First-principles data

According to DFT-LDA, Ca2TaO4 (No. 64) has a volume of 13 Å³ per atom.
According to MACE-MPA-0+D3(BJ) (machine-learned potential), SnSi5C6 (No. 156) (uniaxial strain ε = +2.4% along [0001]) has a volume of 11 Å³ per atom.
At the r2SCAN+D3(BJ) level, selenium (No. 51) shows a volume of 23 Å³ per atom. When Se (P21/c) is measured, the volume is 29.81 Å³/atom (299 K, diffraction).
According to PET-MAD-S 1.6 (machine-learned potential), SrMgS2 (No. 166) (uniaxial strain ε = +1% along [11-20]) has a volume of 22 Å³ per atom.
At the DFT (PBE) level, Li2BiNbO6 (No. 146) shows a volume of 11 Å³ per atom.
According to rigid-ion Morse (force field), TiSi3O8 (No. 166) (under biaxial strain of -0.75% in the (11-20) plane) has a volume of 18 Å³ per atom.
At the SevenNet-0 (machine-learned potential) level, Pb3HfSn2O9 (No. 65) (at 6 GPa) shows a volume of 14 Å³ per atom.
According to PBE+U, chalcopyrite magnesium germanium phosphide has a volume of 23 Å³ per atom.
According to SevenNet-0 (machine-learned potential), NbGe (No. 225) has a volume of 18 Å³ per atom.
At the DFT (PBEsol) level, ilmenite CdSnO3 (R-3) shows a volume of 13 Å³ per atom.
At the DFT-LDA level, ordered Ba0.5Sr0.5ZrO3 (No. 225) (under biaxial strain of -0.8% in the (001) plane) shows a volume of 14 Å³ per atom.
According to PBE+U, CaMn3Ir4O12 (No. 204) has a volume of 11 Å³ per atom.
At the PET-OMat-S (machine-learned potential) level, Ge4SnC3 (P3m1) (+0.5% biaxial strain in the (0001) plane) shows a volume of 16 Å³ per atom.
At the DFT (PBE) level, ZrNbFe4 (No. 164) shows a volume of 14 Å³ per atom.
At the DFT (PBE) level, Sr2ZrVS6 (No. 164) shows a volume of 23 Å³ per atom.
At the r2SCAN meta-GGA level, ordered Hf0.5Ti0.5IrSi2 (No. 6) (uniaxial strain ε = -2% along [010]) shows a volume of 15 Å³ per atom.
According to r2SCAN meta-GGA, TiHf2NbC4 (No. 12) (under biaxial strain of -0.8% in the (100) plane) has a volume of 11 Å³ per atom.
At the PET-MAD-S 1.6 (machine-learned potential) level, Ti2NbN3 (No. 47) shows a volume of 10 Å³ per atom.
At the r2SCAN meta-GGA level, indium monotelluride-II (at 6 GPa) shows a volume of 27 Å³ per atom. Experimentally, InTe (Fm-3m) at ambient pressure has a volume of 29.22 Å³/atom (diffraction).
At the rev-vdW-DF2 level, ordered W0.5Mo0.5SeTe (No. 156) (uniaxial strain ε = -1.5% along [11-20]) shows a volume of 23 Å³ per atom.
According to DFT-LDA, In2CO (P3m1) has a volume of 16 Å³ per atom.
According to r2SCAN meta-GGA, K2Br3 (No. 167) (at 6 GPa) has a volume of 27 Å³ per atom.
At the PET-MAD-S 1.6 (machine-learned potential) level, Cr3MoO12 (No. 99) shows a volume of 14 Å³ per atom.
According to DFT (PBE), niobium (No. 229) has a volume of 18 Å³ per atom. In experiments on it, the volume is 18.07 Å³/atom (diffraction).